Simulation summary

crystal & space group & experimental value & method & V/N [Å³ per atom] \\
\hline
Ca$_{2}$ZrO$_{4}$ & Pbca & - & r²SCAN & 13.9 \\
Ba2Hg & I4/mmm & volume 44.66 Å³/atom (diffraction) & r2SCAN+rVV10 & 44.2 \\
MgPtIn & F$\bar{4}$3m & - & r2SCAN+rVV10 & 20.8 \\
Cu6Ge & R-3m & - & r²SCAN & 12.0 \\
Ca4Pd3Cu & Pmm2 & - & revTPSS & 23.0 \\
SrPtSi$_{2}$ & Cmcm & - & r2SCAN+rVV10 & 19.8 \\
TbNiGa$_{4}$ & Cmcm & - & r²SCAN & 16.8 \\
BaSm$_{2}$CoO$_{5}$ & Immm & volume 14.54 Å³/atom (diffraction) & r2SCAN+U & 14.5 \\